## Cs2Se in Pnma
HSE06+D3 results
theoretical band gap Eg: 3.03 eV

## BBeHfRe in Amm2
r2SCAN results
electrical resistivity of a square nanowire 8 nm wide at 300 K (r2SCAN): 59.3 μΩ·cm

## Cs12Zr6AsF33 in P1
r2SCAN results
ε(0): 9.7

## Bi2IO4Y in P4/mmm
r2SCAN results
average volume per atom: 18.5 Å3/atom
experimental value: volume = 18.14 Å³/atom (diffraction)

## SnO2 in P2/m
LDA results
average volume per atom: 12.6 Å3/atom
experimental value: SnO2 (P42/mnm): volume = 11.92 Å³/atom (diffraction)

## CaIn4Ir in Pmma
r2SCAN results
plasma energy ħω_p (r2SCAN): 3.53 eV
electrical resistivity of a square nanowire 8 nm wide at 300 K (r2SCAN): 30.6 μΩ·cm
phonon-limited electrical resistivity at 77 K from the Ziman formula: 4.05 μΩ·cm
r2SCAN phonon-limited TCR at 300 K: 0.347 % per K
τ_Drude (300 K, r2SCAN): 19.3 fs
ρ_max/ρ_min over crystal directions in r2SCAN: 2.24

## BBaFO3Zn in P-6
r2SCAN results
D_calc: 4.89 g cm⁻³
E_hull (compound itself excluded from the hull): 8 meV per atom
cohesion energy: 5.54 eV atom⁻¹

## Mn2P12W in C2/c
r2SCAN results
magnetic moment: 0.00 μB/atom

## BrF5Ge in C2/c
r2SCAN+rVV10 results
magnetic moment: 0.00 μB/atom

## In2N4SnZn in Pc
r2SCAN results
r2SCAN-BTE phonon thermal conductivity at 300 K, maximised over all directions: 49.82 W/mK
Λ at κ_cum/κL = 0.5 (r2SCAN phonon BTE, 300 K): 231.3 nm
κL (avg., isotopically pure, 300 K, r2SCAN-BTE): 49.47 W/mK
four-phonon scattering rate of heat-carrying phonons normalized to their total rate at 300 K (Boltzmann equation, r2SCAN functional): 6 %

## BiBr6Li3 in P31m
r2SCAN results
formation energy per atom: -1.34 eV atom⁻¹

## Br3ClZn in C2/c
a fit to the RPA's screening (on r2SCAN's bands) results
inverse screening length: 1.13 Å⁻¹

## cesium aluminate (CsAlO2) in Immm
HSE06 results
theoretical lowest direct bandgap: 5.34 eV

## AlReSi3W7 in C2
time-dependent r2SCAN results
energy loss at the strongest EEL peak by time-dependent density functional theory: 23.9 eV

## Ba4O3Cl2 in P-62m
HSE06 results
theoretical lowest direct bandgap: 2.91 eV

## InTiTaO6 in P42nm
evGW0 results
theoretical band gap Eg: 4.40 eV